First-principles data

When Heusler AlFeNi2 is calculated with TM, the net moment is 0.84 μB/atom.
We ran r²SCAN+rVV10 on C2H8MnN2O4Te2 in P21/c, no. 14 (8 GPa) and found that its volume is 10.6 Å³/atom.
When Al8Ga4PtAgLa2 in I4/mmm, no. 139 is calculated with PBEsol, the energy of formation is -0.54 eV/atom.
When Heusler TiCo2Al in Fm-3m is calculated with PBEsol, the bulk modulus is 195 GPa.
We ran LDA (VWN) on mercury(I) iodide (HgI) in I4/mmm, no. 139 (1 GPa) and found that its calculated band gap is 1.23 eV. Measurements on HgI (I4/mmm) find a band gap of 2.37 eV (at 300 K, by optical absorption, on a single crystal).
When InMg2SbO6 in R3, no. 146 (uniaxial [0001] strain of +2%) is calculated with HSE06, the calculated smallest direct gap is 4.073 eV, the median energy of the optical transitions is 11.27 eV, the energy relative to the unstrained cell is 3.043 meV/atom and the uniaxial stress, positive in tension is 4.570 GPa.
When KTaO3 in Pm-3m is calculated with HSE06, the volume is 12.7 Å³/atom. As measured, it has a volume of 12.69 Å³/atom (298 K, diffraction).
We ran HSE06 on CoHgC4N4Se4 in I-4, no. 82 (+1.6% isotropic strain within the (001) plane) and found that its mean electron mass is 5.78 m_e.